Simulation summary

G0W0 with the Bethe-Salpeter equation (from r2SCAN) predicts that the calcium scandium oxide CaSc₂O₄ (Pnma) has a theoretical optical band gap (G0W0-BSE) of 5.59 eV, a G0W0-BSE energy of the first direct exciton of 5.59 eV and a theoretical Eb of the optical-gap exciton of 0.49 eV. G0W0 with the Wannier-Mott model (from r2SCAN) predicts that CdAl₄Sb₄S (R3m) (remark: with the binding by the Wannier-Mott model) has a theoretical optical band gap (G0W0-BSE) of 1.54 eV and a G0W0-BSE energy of the first direct exciton of 1.54 eV. G0W0 with the Bethe-Salpeter equation (from r2SCAN) predicts that the scandium gallium oxide ScGaO₃ (C2/m) has a theoretical optical band gap (G0W0-BSE) of 5.62 eV, a G0W0-BSE energy of the first direct exciton of 5.62 eV and a theoretical Eb of the optical-gap exciton of 0.43 eV. G0W0 with the Bethe-Salpeter equation (from r2SCAN) gives Sr2GaTaO6 (I4/m) a theoretical optical band gap (G0W0-BSE) of 5.39 eV, a G0W0-BSE energy of the first direct exciton of 5.39 eV and a theoretical Eb of the optical-gap exciton of 0.95 eV. G0W0 with the Bethe-Salpeter equation (from r2SCAN) gives SrTeO₄ (P2₁/c) a theoretical optical band gap (G0W0-BSE) of 4.46 eV, a G0W0-BSE energy of the first direct exciton of 4.47 eV and a S1 exciton binding energy on the G₀W₀ band structure of 0.936 eV. G0W0 with the Wannier-Mott model (from r2SCAN) gives In₂GeSe (I4̄2d) (remark: with the binding by the Wannier-Mott model) a theoretical optical band gap (G0W0-BSE) of 0.39 eV and a G0W0-BSE energy of the first direct exciton of 0.39 eV. G0W0 with the Bethe-Salpeter equation (from r2SCAN) gives LaCO (C2/m) a theoretical optical band gap (G0W0-BSE) of 4.59 eV, a G0W0-BSE energy of the first direct exciton of 4.59 eV and a theoretical Eb of the optical-gap exciton of 0.53 eV. G0W0 with the Bethe-Salpeter equation (from r2SCAN) predicts that TlNbTeO₆ (Ima2) (remark: estimated for the indirect exciton, with the direct one at 4.17 eV) has a theoretical optical band gap (G0W0-BSE) of 3.86 eV. G0W0 with the Bethe-Salpeter equation (from r2SCAN) gives zircon ScVO₄ a theoretical optical band gap (G0W0-BSE) of 4.07 eV, a G0W0-BSE energy of the first direct exciton of 4.07 eV and a theoretical Eb of the optical-gap exciton of 0.61 eV. Measurements on ScVO4 (I41/amd) find an optical gap of 3.49 eV (77 K, lowest band of the luminescence excitation spectrum). G0W0 with the Wannier-Mott model (from r2SCAN) gives NaTlO2 (R-3m) (remark: estimated for the indirect exciton, with the direct one at 1.94 eV, and with the binding by the Wannier-Mott model) a theoretical optical band gap (G0W0-BSE) of 1.83 eV. G0W0 with the Bethe-Salpeter equation (from r2SCAN) predicts that LiCl (P63mc) has a theoretical optical band gap (G0W0-BSE) of 8.23 eV, a G0W0-BSE energy of the first direct exciton of 8.23 eV and a theoretical Eb of the optical-gap exciton of 1.14 eV. When LiCl (Fm-3m) is measured, the band gap is 9.33 eV. G0W0 with the Bethe-Salpeter equation (from r2SCAN) gives cristobalite-type BAsO₄ (I4̄) (remark: estimated for the indirect exciton, with the direct one at 7.26 eV) a theoretical optical band gap (G0W0-BSE) of 6.81 eV. G0W0 with the Bethe-Salpeter equation (from r2SCAN) gives BaSi4O9 (P321) a theoretical optical band gap (G0W0-BSE) of 7.15 eV, a G0W0-BSE energy of the first direct exciton of 7.15 eV and a theoretical Eb of the optical-gap exciton of 0.73 eV. G0W0 with the Wannier-Mott model (from r2SCAN) predicts that wurtzite GaN (remark: with the binding by the Wannier-Mott model) has a theoretical optical band gap (G0W0-BSE) of 3.44 eV. Experimentally, GaN (P63mc) has a band gap of 3.4 eV (wurtzite, at Γ). G0W0 with the Bethe-Salpeter equation (from r2SCAN) gives hexagonal Li₂O₂ (P6₃/mmc) a theoretical optical band gap (G0W0-BSE) of 4.35 eV, a G0W0-BSE energy of the first direct exciton of 4.35 eV and a theoretical Eb of the optical-gap exciton of 1.98 eV. In the lab, Li2O2 (P63/mmc) shows an optical gap of 3.0 eV (powder, 295 K, UV/Vis diffuse reflectance). G0W0 with the Bethe-Salpeter equation (from r2SCAN) predicts that the aluminum sulfide AlS (R3m) (remark: estimated for the indirect exciton, with the direct one at 3.36 eV) has a theoretical optical band gap (G0W0-BSE) of 2.29 eV. G0W0 with the Bethe-Salpeter equation (from r2SCAN) predicts that Ti₃GeO₈ (Immm) has a theoretical optical band gap (G0W0-BSE) of 2.90 eV, a G0W0-BSE energy of the first direct exciton of 2.90 eV and a theoretical Eb of the optical-gap exciton of 0.25 eV. G0W0 with the Wannier-Mott model (from r2SCAN) predicts that In₂GeS (I4̄2d) (remark: with the binding by the Wannier-Mott model) has a theoretical optical band gap (G0W0-BSE) of 0.62 eV and a G0W0-BSE energy of the first direct exciton of 0.62 eV. G0W0 with the Bethe-Salpeter equation (from r2SCAN) gives cubic BaZrO₃ (remark: estimated for the indirect exciton, with the direct one at 5.14 eV) a theoretical optical band gap (G0W0-BSE) of 4.83 eV. In experiments on it, the band gap is 5.0 eV (perovskite, powder, optical spectroscopy). G0W0 with the Wannier-Mott model (from r2SCAN) gives Li₂CdGeS₄ (Pmn2₁) (remark: with the binding by the Wannier-Mott model) a theoretical optical band gap (G0W0-BSE) of 3.94 eV and a G0W0-BSE energy of the first direct exciton of 3.94 eV. Experiment gives it a band gap of 3.05 eV (powder, diffuse reflectance). G0W0 with the Wannier-Mott model (from r2SCAN) gives the thallium titanium oxide Tl₂TiO₃ (Pnma) (remark: with the binding by the Wannier-Mott model) a theoretical optical band gap (G0W0-BSE) of 3.09 eV and a G0W0-BSE energy of the first direct exciton of 3.09 eV. G0W0 with the Bethe-Salpeter equation (from r2SCAN) predicts that GeSiO₄ (I4̄) has a theoretical optical band gap (G0W0-BSE) of 7.30 eV, a G0W0-BSE energy of the first direct exciton of 7.37 eV and a theoretical Eb of the optical-gap exciton of 1.32 eV. G0W0 with the Wannier-Mott model (from r2SCAN) predicts that Zn2PN3 (Cmc21) (remark: estimated for the indirect exciton, with the direct one at 5.10 eV, and with the binding by the Wannier-Mott model) has a theoretical optical band gap (G0W0-BSE) of 4.28 eV. When it is measured, the band gap is 3.7 eV (powder, diffuse reflectance). G0W0 with the Bethe-Salpeter equation (from r2SCAN) predicts that the calcium silver tantalum oxide Ca₂AgTaO₆ (P2₁/m) (remark: estimated for the indirect exciton, with the direct one at 1.69 eV) has a theoretical optical band gap (G0W0-BSE) of 1.53 eV. G0W0 with the Wannier-Mott model (from r2SCAN) predicts that the strontium molybdenum oxide SrMo₅O₈ (P2₁/c) (remark: with the binding by the Wannier-Mott model) has a theoretical optical band gap (G0W0-BSE) of 0.56 eV and a G0W0-BSE energy of the first direct exciton of 0.56 eV. G0W0 with the Bethe-Salpeter equation (from r2SCAN) gives the radium dysprosium niobium oxide Ra₂DyNbO₆ (Fm3̄m) (remark: 4f levels left out) a theoretical optical band gap (G0W0-BSE) of 4.09 eV, a G0W0-BSE energy of the first direct exciton of 4.09 eV and a theoretical Eb of the optical-gap exciton of 0.76 eV. G0W0 with the Wannier-Mott model (from r2SCAN) gives MgZn2S3 (Cmc21) (remark: with the binding by the Wannier-Mott model) a theoretical optical band gap (G0W0-BSE) of 4.23 eV and a G0W0-BSE energy of the first direct exciton of 4.23 eV. G0W0 with the Bethe-Salpeter equation (from r2SCAN) gives fluorite CdF2 (Fm-3m) (remark: estimated for the indirect exciton, with the direct one at 6.45 eV) a theoretical optical band gap (G0W0-BSE) of 5.75 eV. In the lab, CdF2 (Fm-3m) shows a band gap of 8.0 eV (cubic fluorite). G0W0 with the Bethe-Salpeter equation (from r2SCAN) predicts that the magnesium zinc sulfide Mg₂ZnS₃ (Cc) has a theoretical optical band gap (G0W0-BSE) of 4.63 eV, a G0W0-BSE energy of the first direct exciton of 4.63 eV and a theoretical Eb of the optical-gap exciton of 0.20 eV. G0W0 with the Wannier-Mott model (from r2SCAN) gives Al₂CTe (I4̄2d) (remark: with the binding by the Wannier-Mott model) a theoretical optical band gap (G0W0-BSE) of 1.68 eV. G0W0 with the Bethe-Salpeter equation (from r2SCAN) predicts that Tl₄Si₅O₁₂ (C2/c) has a theoretical optical band gap (G0W0-BSE) of 4.68 eV, a G0W0-BSE energy of the first direct exciton of 4.68 eV and a theoretical Eb of the optical-gap exciton of 0.73 eV. G0W0 with the Bethe-Salpeter equation (from r2SCAN) gives β′-MoO₃ (P2₁/c) a theoretical optical band gap (G0W0-BSE) of 2.72 eV, a G0W0-BSE energy of the first direct exciton of 2.72 eV and a theoretical Eb of the optical-gap exciton of 0.36 eV. In experiments on MoO3 (Pnma), the band gap is 2.8 eV (powder, diffuse reflectance).